Simulation summary

## NaNCS (R3m)
optB86b-vdW results
volume per atom: 19 Å³ per atom
observed: NaNCS (Pnma): volume = 19.36 Å³/atom (diffraction)

## ordered AlP<sub>0.5</sub>As<sub>0.5</sub> (P-4m2), under biaxial strain of +2% in the (001) plane
PBE+D3(BJ) results
volume per atom: 22 Å³ per atom